DFT results

compound; symmetry; theory; formation energy [eV/atom]; lab value
LiAlCl4; P21/c; r²SCAN; -1.91; -
Ba(BrO3)2; C2/c; HSE06; -0.64; formation enthalpy = -752.7 kJ/mol, or -0.8668 eV/atom (compiled standard thermochemical table)
ErIrPb; P-62m, hexagonal; r²SCAN; -0.68; -
ScZrSn; P4/nmm, tetragonal; r²SCAN; -0.55; -
Ge3TeSe2; Cmc21, orthorhombic; r2SCAN+rVV10; -0.18; -
H10B2N2; Pc, monoclinic; r²SCAN; -0.34; -
Fe4Ni15Sn; P4/mmm; r²SCAN; -0.12; -
FeCo2Sn4; C2/m, monoclinic; r2SCANh; 0.14; -
MnNi4Al3; R-3m, rhombohedral; r²SCAN; -0.58; -
AgMgCdInTe4; I-4, tetragonal; r2SCAN+rVV10; -0.54; -
BaCd2V2O8; P-3, trigonal; r2SCAN+U; -2.29; -
LiSi2N3; Cmc21, orthorhombic; r2SCAN+rVV10; -1.37; -
NaBa3BiO6; R-3c; r²SCAN; -2.30; -
Ba4InSbO8; Cmmm, orthorhombic; r2SCAN+rVV10; -2.64; -
Sr3Cu3Zn; Cmcm; r²SCAN; -0.07; -
Ta6Nb; R-3, rhombohedral; r²SCAN; 0.00; -
Cs2SiB4O9; C2, monoclinic; r²SCAN; -2.67; -
knebelite (MnFeSiO4); -; r2SCAN+U; -2.37; -
famatinite-type Cu3SbSe4; -; r2SCAN+rVV10; -0.22; formation enthalpy = -178.6 kJ/mol, or -0.2314 eV/atom (powder, 298 K, EMF)
Ca5Sn2As6; Pbam, orthorhombic; r2SCAN+rVV10; -1.05; -
ScTi5N6; C2/m, monoclinic; r2SCAN+rVV10; -2.06; -
Mg7In2; P-31m, trigonal; r²SCAN; -0.05; -
Ag40SnSi7O32; Cm, monoclinic; r2SCANh; -0.94; -
TeS2; R-3m, rhombohedral; optB86b-vdW; 0.03; -